We ran MACE-MPA-0 (machine-learned potential) on BiP3Se2Te4 (Imm2) and found that its formation energy per atom is 0.15 eV per atom.
We ran SevenNet-l3i5 (machine-learned potential) on Ta2O5 (Pbam) (-3% biaxial strain in the (001) plane) and found that its energy relative to the unstrained structure is 4.764 meV per atom and its ⟨σ∥⟩ (tension positive) is -2.278 GPa.
We ran GFN1-xTB (tight binding) on Co3NiSi8 (I4/mmm) (+2% biaxial strain in the (001) plane) and found that its average volume per atom is 14.1 A^3/atom.
We ran LDA on MoRu (P-6m2) (+1.6% biaxial strain in the (0001) plane, other dimensions held) and found that its density of electronic states g(E) within roughly 0.2 eV on either side of the Fermi level is 0.957 states/eV per atom, its average Fermi velocity is 4.841 10⁵ m/s, its energy relative to the unstrained structure is 16.42 meV per atom and its ⟨σ∥⟩ (tension positive) is 10.88 GPa.
When GaN (P-6m2) is calculated with PBEsol, the average volume per atom is 10.0 A^3/atom. Experiment gives GaN (P63mc) a volume of 11.52 Å³/atom (diffraction).
When CuGaO2 (P4mm) is calculated with PBE+D3(BJ), the formation energy per atom is -0.74 eV per atom.
We ran PBEsol on ordered Ga0.5Al0.5Sb (R3m) (-0.75% uniaxial strain along [0001]) and found that its unit-cell parameter a is 4.351 Å, its c-axis lattice parameter is 21.11 Å, its density is 4.898 g/cm³, its average distance from each atom to its closest neighbor is 2.649 Å, its shortest center-to-vertex distance in the Ga coordination polyhedron is 2.641 Å and its longest Ga–neighbour distance in the first coordination sphere is 2.655 Å.
We ran PBE+U on SrHoNi2O5 (P4/mmm) and found that its unit-cell parameter a is 3.832 Å and its c-axis lattice parameter is 7.536 Å.
We ran PBEsol on Bi2TiAlO6 (R3) and found that its density is 8.427 g/cm³, its average distance from each atom to its closest neighbor is 2.006 Å, its unit-cell parameter a is 5.516 Å, its c-axis lattice parameter is 13.21 Å and its average nearest-neighbor distance at the 6-coordinate Ti site is 2.018 Å.
We ran PBEsol+D3(BJ) on Cs2HgCl4 (P21) (+0.8% biaxial strain in the (010) plane) (remark: doubtful: it relaxed to a cell whose proportions differ from the given one's by over 8%) and found that its average volume per atom is 31.8 A^3/atom. Experiment gives unstrained Cs2HgCl4 (Pnma) a volume of 35.14 Å³/atom (diffraction).
We ran PBEsol on HfSiCN (R3m) (remark: doubtful: the cell is unstable against strain in DFT) and found that its elastic constant C11 is 383.9 GPa, its elastic constant C12 is 249.6 GPa, its elastic constant C13 is 95.94 GPa, its elastic constant C33 is 518.1 GPa and its elastic constant C44 is -8.40 GPa.
When rock-salt KF is calculated with LDA, the G_Hill is 21.15 GPa, the Hill Young's modulus EH is 54.64 GPa, the elastic constant C11 is 96.49 GPa, the elastic constant C12 is 17.37 GPa and the elastic constant C44 is 13.52 GPa. Experimentally, it has a shear modulus of 16.7 GPa (rock salt, 295 K, Hill average of single-crystal constants, ultrasonic pulse), a Young's modulus of 41 GPa, a C11 of 64.85 GPa (single crystal, 298 K), a C12 of 15.2 GPa (cubic, single crystal, 295 K) and a C44 of 12.8 GPa (rock salt, single crystal).